Computed values

HSE run on SrMgIn3 in F222 finished: bulk modulus = 40 GPa
r²SCAN run on monoclinic Ba2GeNAs in P2_1/m, neutral vacant Ba site (3-fold site), 40-atom simulation cell, with respect to the elemental phases finished: E_f = 3.82 eV
HSE run on Zr3Ni4Si2 in P-62m, (10-10) surface, 21.8 Å film finished: near-Fermi-level density of states (DOS, window half-width ≈ 0.2 eV) = 0.609 states/eV per atom
GGA-PBEsol run on Ga3Al3N4P2 in P3m1, C substituting for N (site 3 of 4), 1 in 12 finished: near-Fermi-level density of states (DOS, window half-width ≈ 0.4 eV) = 0.060 states/eV per atom
HSE run on (010) monoclinic CuBiO2 surface in C2/m, thickness t = 5.4 Å finished: mean NN distance = 1.869 Å, film thickness t from the outermost nuclear positions = 3.473 Å, shortest interatomic distance = 1.794 Å
GGA-PBEsol run on La6RhZn2 in P-62m finished: near-Fermi-level density of states (DOS, window half-width ≈ 0.4 eV) = 1.219 states/eV per atom
PBEsol+SOC run on Ni2SiO4 in Fd-3m finished: maximum spin magnetic moment on a single atom = 1.552 Bohr magnetons, largest single-atom μ_orb (magnitude) = 0.142 Bohr magnetons [measured: Ni2SiO4 (Pnma): ordered moment 2.03 μB (for Ni, 2 K, neutron powder diffraction)]
HSE run on tetragonal ordered Hg0.75Zn0.25Se in I-42m, neutral vacant Hg site (site 2 of 2), periodic cell with 32 atoms finished: calculated largest spacing between adjacent energy levels near the Fermi level = 0.676 eV, calculated HOMO-LUMO energy gap ΔEHL = 0.000 eV
GGA-PBEsol run on HfGe2 in Cmcm, (100) surface, 3.8 Å film (remark: doubtful) finished: near-Fermi-level density of states (DOS, window half-width ≈ 0.2 eV) = 0.751 states/eV per atom
rVV10 run on tetragonal YbOBr (ytterbium oxybromide) in P4/nmm, two-dimensional (2D) nanosheet, 3-layer finished: cleavage energy = 0.36 J/m^2
rev-vdW-DF2 run on TaW5Mo4 in P4/mmm, (110) surface, 4.5 Å film (remark: doubtful: it includes the strain energy of another functional's geometry) finished: E_surf = 3.29 J/m^2
r²SCAN run on (11-20) rhombohedral Sr2AuN surface in R-3m, thickness t = 5.7 Å finished: conduction band minimum below the vacuum level = 2.71 eV
N12 run on M-type GdTaO4 in C2/c, (110) surface, 14.4 Å film finished: magnetization M = 1.17 μ_B/atom
GGA-PBEsol run on trigonal CaSnTeO6 in P312 finished: elastic modulus C13 = 53.69 GPa, elastic modulus C33 = 105.7 GPa, elastic modulus C44 = 42.88 GPa, νH = 0.285, aggregate compressional wave velocity VP = 5.680 km s⁻¹, vt (polycrystal) = 3.114 km s⁻¹
GGA-PBEsol run on rhombohedral CaAgF3 in R3c finished: calculated largest spacing between adjacent energy levels near the Fermi level = 2.170 eV, calculated HOMO-LUMO energy gap ΔEHL = 2.170 eV
LDA run on La3P2S in P-3m1 (remark: doubtful) finished: near-Fermi-level density of states (DOS, window half-width ≈ 0.4 eV) = 0.301 states/eV per atom
r²SCAN run on rhombohedral Y2Ga2Se in R-3m, I substitutional on Se, 1/7 substitution finished: near-Fermi-level density of states (DOS, window half-width ≈ 0.4 eV) = 0.209 states/eV per atom
HSE12s run on (110) tetragonal Zr4CoAg surface in P4/mmm, thickness t = 4.5 Å (remark: doubtful: the cells may be in different spin or electronic states, so their differences needn't come from the stated change) finished: near-EF spin polarization = 30.67 %
r²SCAN run on monoclinic K2CdGeSe3S in Cm finished: volume per atom = 27.1 Å^3/atom
optB88-vdW run on orthorhombic SrS3 (strontium trisulfide) in Aea2, (010)-oriented surface, thickness t = 8.1 Å finished: calculated direct band gap = 1.506 eV
SOGGA11 run on monoclinic PtSTe in C2/m finished: near-Fermi-level density of states (DOS, window half-width ≈ 0.4 eV) = 0.331 states/eV per atom
r²SCAN run on Sr3Ga4 in Immm finished: unit-cell edge length a = 4.328 Å, unit-cell parameter b = 4.786 Å, unit-cell parameter c = 19.48 Å, theoretical density = 4.459 g/cm3, mean NN distance = 2.886 Å, shortest interatomic distance = 2.491 Å
r²SCAN run on (001) monoclinic RbZnI3 surface in C2/m, thickness t = 17.5 Å finished: E_surf = 0.06 J/m^2
HSE run on monoclinic ScGe2 (scandium digermanide) in C2/c, Al substitutional on Ge (site 2 of 3), 1/32 substitution finished: substitutional energy = 0.11 eV